Simulation summary

Crystal	Symmetry	System	measured	Theory	Remark	Result
Al2GaPAs2	No. 44	(100) in-plane biaxial strain of -3%, no out-of-plane cell relaxation	-	DFT (PBEsol)	-	mean nearest-neighbor separation 2.347 Å; d_min(As–first shell) 2.395 Å; maximum first-shell bond length around arsenic 2.406 Å
Fe3Sn	P63/mmc	on the lattice of Fe3Ga	Fe3Sn (P63/mmc): magnetic anisotropy constant = -1.23 MJ/m³ (at 2 K, by magnetometry, on a single crystal); unstrained Fe3Sn (D0_19, P63/mmc): ordered moment = 2.27 μB (for Fe, 77 K)	DFT (PBEsol)	-	density of states within about 0.2 eV of the Fermi energy 0.747 states/eV per atom; spin polarization around the Fermi energy -38.48 %; highest spin magnetic moment among all atomic sites 2.000 μ_B; MAE (positive for easy axis) -0.021 meV atom⁻¹; uniaxial magnetocrystalline anisotropy constant Ku (positive for easy axis) -0.286 MJ/m³; orbital moment m_orb of the most strongly magnetic element 0.048 μ_B
TaZrC2	No. 164	-	-	MS1	-	density of states within about 0.4 eV of the Fermi energy 0.240 states/eV per atom
Ni2GeS4	No. 227	-	-	DFT-LDA	-	incompressibility 107 GPa
Cu3ScO6	No. 65	-0.5% [010] uniaxial strain	-	DFT (r2SCAN)	-	atomic volume 10 A^3/atom
Al4CO4	Cmc21	+2% biaxial strain in the (001) plane	unstrained Al4CO4 (Cmc21): volume = 12.46 Å³/atom (diffraction)	DFT (r2SCAN)	-	atomic volume 13 A^3/atom
Ta4Ir3	P6/mmm	on the lattice of Ta4Co3	-	hybrid DFT (HSE06)	-	calculated band gap 0.0 eV
CuAuPd6	No. 123	-	-	SOGGA	-	atomic volume 14 A^3/atom
Ni2PtIr3	No. 156	-	-	SevenNet-l3i5 (machine-learned potential)	-	incompressibility 262 GPa
CoMoTiHf	No. 99	-	-	TASK	doubtful	highest spin magnetic moment among all atomic sites 1.184 μ_B
Bi4Pt4Ti3	No. 121	-	-	hybrid DFT (HSE06)	-	a 6.330 Å; cell length c 12.35 Å; ρ 11.81 g/cm³; mean nearest-neighbor separation 2.663 Å; d_min(Pt–first shell) 2.595 Å; maximum first-shell bond length around platinum 2.773 Å
CoCdF5	No. 71	AFM, alternating (001) planes	-	DFT (r2SCAN)	-	net magnetic moment μ 0.0 μB/atom
C4H6Cl10Ge4	No. 2	-	-	DD-RSH-CAM	-	calculated smallest direct gap 7.376 eV
Pd4Co3Fe3	No. 156	-	-	HSE12s	-	net magnetic moment μ 1.8 μB/atom
TaRu4	I4/m	-	-	SOGGA11	-	density of states within about 0.2 eV of the Fermi energy 0.958 states/eV per atom
AlInO3	No. 221	-	-	RPA@r2SCAN	-	enthalpy of formation -2.1 eV/atom
CH4As2O	No. 113	at 3 GPa	-	HISS	-	calculated smallest direct gap 1.772 eV; hole eff. mass (directional harmonic avg.) 1.125 m_e
SrO4	No. 15	applied [100]–[010] shear of +1.2%	-	DFT (PBEsol)	-	R at 589 nm 81.14 %; real refractive index (589 nm) 0.061; extinction coefficient k at 589 nm 0.408; real refractive index (193 nm) 1.692; extinction coefficient k at 193 nm 0.361
Li2HfBr6	P-31m	-	-	MACE-MPA-0+D3(BJ) (machine-learned potential)	-	incompressibility 18 GPa
ordered PbS0.2Se0.8	No. 87	-	-	hybrid DFT (HSE06)	doubtful: it includes the strain energy of another functional's geometry	enthalpy of formation -0.6 eV/atom
Pd3Sc2Y	No. 123	-	-	WC	-	density of states within about 0.2 eV of the Fermi energy 0.683 states/eV per atom
TiSiC2	P63mc	-	-	DFT (r2SCAN)	-	calculated smallest direct gap 1.218 eV
Sn4GaMg3	No. 47	(001) in-plane biaxial strain of +1%, no out-of-plane cell relaxation	-	DFT-LDA	-	density of states within about 0.2 eV of the Fermi energy 0.440 states/eV per atom
CdCu2GeTe4	No. 1	-	-	MACE-MPA-0 (machine-learned potential)	-	Voigt–Reuss–Hill shear modulus 11.51 GPa; Young's modulus E in the Hill approximation 31.40 GPa; highest Γ-point phonon frequency of the simulation cell 191.3 cm^-1; ΔE vs. I-42m order 47.27 meV atom⁻¹; VRH Poisson's ratio 0.364; polycrystalline P-wave velocity 3.079 km/s
CsAlAsH	P3m1	-	-	DFT (PBEsol)	-	calculated smallest direct gap 1.865 eV
CdAg4Sc5	No. 123	-	-	hybrid DFT (HSE06)	-	elastic stiffness coefficient c44 54.07 GPa; VRH Poisson's ratio 0.302; polycrystalline P-wave velocity 4.559 km/s; transverse wave speed cT in a polycrystalline solid 2.429 km/s; Debye temperature ΘD from the average sound velocity 294.7 K
MgK2GeS4	No. 121	-	-	DFT (r2SCAN)	-	elastic stiffness coefficient c33 98.21 GPa; elastic stiffness coefficient c44 13.41 GPa; VRH Poisson's ratio 0.252; polycrystalline P-wave velocity 4.466 km/s; transverse wave speed cT in a polycrystalline solid 2.572 km/s; Debye temperature ΘD from the average sound velocity 295.3 K
AuSr8N4	No. 166	-	-	DFT (PBEsol)	-	enthalpy of formation -0.7 eV/atom
rutile VO2	No. 136	applied [110]–[001] shear of +1.5%	unstrained VO2 (phase not stated): band gap = 0.61 eV (semiconducting phase, from analysis of transport data, electrical measurements)	DFT (r2SCAN)	-	calculated band gap 0.0 eV
ordered Au3In0.5Al0.5	No. 123	-	-	MACE-MPA-0 (machine-learned potential)	-	frequency of the lowest Γ-point optical mode (negative values denote imaginary frequencies) 34.15 cm^-1
Pd2Pt3Fe2	No. 12	magnetic ordering: UUD	-	AM05	-	highest spin magnetic moment among all atomic sites 2.894 μ_B; total energy with respect to the ferromagnetically initialised state 158.6 meV per Fe atom
Se2Te	C2	-	-	DFT-LDA	-	hole eff. mass (directional harmonic avg.) 0.286 m_e